* LaYInCd (space group F4̄3m): PBEsol (remark: without LO-TO splitting) top optical phonon 130 cm-1
* Mg₃Cu₂In (space group P4/mmm), -1.5% biaxial strain in the (001) plane: HSE06 (remark: doubtful: this method may have relaxed the cell to another structure than the given one; without LO-TO splitting) top optical phonon 250 cm-1
* Ba₂ScBiO₆ (space group R3̄): SevenNet-0 (machine-learned potential) (remark: without LO-TO splitting) top optical phonon 645 cm-1
* CaTi₂Se₅ (space group C2): MACE-MPA-0 (machine-learned potential) (remark: doubtful: it relaxed to a cell whose proportions differ from the given one's by over 8%; without LO-TO splitting) top optical phonon 302 cm-1
* BaSb2O6 (space group P4/mmm), +2% biaxial strain in the (001) plane: HSE06 (remark: without LO-TO splitting) top optical phonon 936 cm-1
* orthorhombic lanthanum tantalate, +3% biaxial strain in the (100) plane, other dimensions held: PET-MAD-S 1.6 (machine-learned potential) (remark: without LO-TO splitting) top optical phonon 785 cm-1; vs measured: unstrained LaTaO4 (P21/c): highest zone-centre phonon 832 cm⁻¹ (polycrystal, 97.5% dense, infrared reflectivity fit)
* GaAlO3 (space group P21/m): r2SCAN (remark: without LO-TO splitting) top optical phonon 835 cm-1
* PbSn₂ZnTe₄ (space group C2/m), on the lattice of CdSn2ZnTe4: r2SCAN (remark: without LO-TO splitting) top optical phonon 131 cm-1
* VRu₂Mg (space group Fm3̄m), at 10 GPa: PBEsol (remark: without LO-TO splitting) top optical phonon 388 cm-1
* KH₄WNS₄ (space group I4̄): LDA (remark: without LO-TO splitting) top optical phonon 3003 cm-1
* Rb4SSe (space group P4/mmm): WC (remark: without LO-TO splitting) top optical phonon 157 cm-1
* Ti₃VC₂Si₂ (space group Pm): PBEsol (remark: without LO-TO splitting) top optical phonon 692 cm-1
* Fe₉Ge (space group C2/m), at 5 GPa: PBEsol (remark: without LO-TO splitting) top optical phonon 326 cm-1
* Ba₁₀CaLa (space group I4/mmm): PBEsol (remark: without LO-TO splitting) top optical phonon 113 cm-1
* TiMoSi2 (space group C2/m): PET-MAD-S 1.6 (machine-learned potential) (remark: without LO-TO splitting) top optical phonon 406 cm-1
* ScInSe2 (space group R-3m): PET-OMAD-S (machine-learned potential) (remark: without LO-TO splitting) top optical phonon 274 cm-1